Calculated properties

PBE+SOC run on AuAg (P-6m2) (remark: doubtful) finished: density of states within about 0.2 eV of the Fermi energy = 0.311 states/eV per atom
rev-vdW-DF2 run on trigonal ordered Si₁.₅Ge₀.₅C (P3m1) finished: V/N = 14.0 A^3/atom
DFT (r2SCAN) run on monoclinic CaZrPd₄P₄ (C2/m) finished: average of the 8 shortest interatomic distances from the Zr site = 2.993 Å
DFT (LDA) run on monoclinic AuInSn (Cm), under biaxial strain of +1% in the (001) plane finished: longest Au–neighbour distance in the first coordination sphere = 2.882 Å, (001) out-of-plane strain = -1.229 %
PET-OMat-S (machine-learned potential) run on cubic SrNbO₃ (Pm3̄m), in the unit cell of SrFeO₃ finished: shear modulus (VRH average) = 90.49 GPa, polycrystalline Young's modulus (Hill) = 247.7 GPa, elastic tensor component C11 = 591.3 GPa, elastic tensor component C12 = 174.8 GPa, elastic tensor component C44 = 47.75 GPa, Poisson's ratio (Voigt–Reuss–Hill average) = 0.368
Tersoff (force field) run on orthorhombic silicon carbide (Amm2) finished: V/N = 10.8 A^3/atom; vs measured: SiC (24-layer polytype, R3m): volume = 10.37 Å³/atom (diffraction)
DFT (r2SCAN) run on TaVRu2 (P4/mmm) finished: density of states within about 0.2 eV of the Fermi energy = 0.863 states/eV per atom, Fermi velocity averaged over the Fermi surface = 3.692 10⁵ m/s
DFT (PBEsol) run on CaCoSi2O6 (C2/c), spins ferromagnetic finished: largest local magnetic moment (spin contribution) = 2.568 Bohr magnetons; vs measured: CaCoSi2O6 (C2/c): ordered moment = 3.3 μB (for Co, give or take 0.15, by neutron diffraction, on a powder)
PBEsol+D3(BJ) run on rhombohedral MgTl₂As₂ (R3̄m) finished: V/N = 24.8 A^3/atom
MACE-MPA-0 (machine-learned potential) run on orthorhombic Sr₂PdO₃ (Immm) (remark: without LO-TO splitting) finished: ω_max(Γ) = 522 cm⁻¹
SevenNet-l3i5+D3(BJ) (machine-learned potential) run on orthorhombic In₆AlAs₄Sb₃ (Imm2), under biaxial strain of +1% in the (001) plane finished: strain energy per atom = 1.117 meV/atom, average of the two in-plane principal stresses (tension taken as positive) = 0.584 GPa
DFT (LDA) run on Mn2NiGaAl4 (Pmmm) finished: density of states within about 0.2 eV of the Fermi energy = 0.462 states/eV per atom, electron spin polarization in an energy window around EF = -13.05 %, largest local magnetic moment (spin contribution) = 2.779 Bohr magnetons
WC run on trigonal ordered Sc₀.₅Al₀.₅N (P3m1) finished: computed bandgap energy = 3.07 eV
PET-MAD-S 1.6 (machine-learned potential) run on trigonal ordered Sc₀.₂₅Al₀.₇₅N (P3m1) finished: formation energy per atom = -1.65 eV/atom
DFT (PBEsol) run on Heusler MnRh₂Sn finished: density of states within about 0.2 eV of the Fermi energy = 0.500 states/eV per atom, Fermi velocity averaged over the Fermi surface = 4.117 10⁵ m/s, electron spin polarization in an energy window around EF = 6.60 %, largest local magnetic moment (spin contribution) = 3.724 Bohr magnetons
DFT (PBEsol) run on trigonal lithium indium telluride (P3m1), under biaxial strain of +1.5% in the (0001) plane (remark: without LO-TO splitting) finished: ω_max(Γ) = 355 cm⁻¹
DFT (PBEsol) run on tetragonal Zr₄CP₄ (I4/mmm), under biaxial strain of -0.75% in the (001) plane (remark: without LO-TO splitting) finished: ω_max(Γ) = 423 cm⁻¹
DFT (PBEsol) run on tetragonal Ni₃Al₂ (P4/mmm), +2.25% biaxial (001) strain at constant perpendicular cell length finished: computed bandgap energy = 0.00 eV
SCAN run on monoclinic BaSrHfZrO₆ (P2/m), at 6 GPa finished: hole effective mass (harmonic mean over directions) = 1.225 m_e
MACE-MPA-0 (machine-learned potential) run on monoclinic Na₂TaNbO₆ (Cm) finished: minimum optical phonon frequency ω_min at the Γ point (imaginary modes negative) = 61.93 cm⁻¹
MACE-MPA-0 (machine-learned potential) run on filled skutterudite CeRu₄P₁₂, at 8 GPa finished: minimum optical phonon frequency ω_min at the Γ point (imaginary modes negative) = 96.07 cm⁻¹
DFT (PBEsol) run on In2GaAlN4 (P3m1), +2.4% uniaxial strain along [0001] (remark: doubtful: the gap is so narrow that the bands may be inverted) finished: hole effective mass (harmonic mean over directions) = 0.175 m_e
DFT (PBEsol) run on Ga5AlP4As2 (P3m1), +0.8% uniaxial strain along [11-20] finished: hole effective mass (harmonic mean over directions) = 0.184 m_e, strain energy per atom = 0.475 meV/atom, uniaxial tensile stress (negative in compression) = 0.890 GPa
AM05 run on rhombohedral ordered Cd₀.₅Mg₀.₅S (R3m), under biaxial strain of +0.5% in the (0001) plane finished: V/N = 24.4 A^3/atom
rigid-ion Morse (force field) run on Mg2GeO4 (P-3m1) (remark: without LO-TO splitting) finished: ω_max(Γ) = 883 cm⁻¹; vs measured: Mg2GeO4 (Fd-3m): highest zone-centre phonon = 777 cm⁻¹ (powder, Raman)
DFT (PBEsol) run on rhombohedral manganese(II) telluride (R3̄m) finished: V/N = 22.7 A^3/atom; vs measured: MnTe (P63/mmc): volume = 25.20 Å³/atom (diffraction)
DFT (PBEsol) run on Hf2ZrGeSe8 (R3m) finished: crystal density = 7.432 g/cm³, average nearest-neighbor distance = 2.674 Å, length of lattice vector a = 4.924 Å, unit-cell edge length c = 36.79 Å, avg. 1NN shell distance (Se site) = 3.000 Å
PBE+D3(BJ) run on hexagonal ordered GaSe₀.₅S₀.₅ (P6̄m2), -1.6% uniaxial deformation along [112̄0] finished: unit-cell edge length c = 15.71 Å, crystal density = 4.536 g/cm³, average nearest-neighbor distance = 2.409 Å, shortest center-to-vertex distance in the Ga coordination polyhedron = 2.370 Å, longest Ga–neighbour distance in the first coordination sphere = 2.459 Å, strain averaged over the two transverse directions = 0.381 %
DFT (PBEsol) run on E-phase TiNiSi, under biaxial strain of +2% in the (001) plane finished: longest Ni–neighbour distance in the first coordination sphere = 2.942 Å, (001) out-of-plane strain = -1.325 %
AM05 run on A15 Cr3Pt (Pm-3n), started as P42/mmc (remark: doubtful: it includes the strain energy of another functional's geometry) finished: formation energy per atom = -0.02 eV/atom
PET-OMAD-S (machine-learned potential) run on orthorhombic zirconium oxide (Pca2₁), under biaxial strain of +1% in the (001) plane finished: strain energy per atom = 2.971 meV/atom, average of the two in-plane principal stresses (tension taken as positive) = 4.169 GPa
DFT (PBE) run on GaFeO3 (R-3) finished: length of lattice vector a = 5.087 Å, unit-cell edge length c = 13.74 Å, crystal density = 5.613 g/cm³, average nearest-neighbor distance = 1.952 Å; vs measured: GaFeO3 (Pna21): density = 5330 kg/m³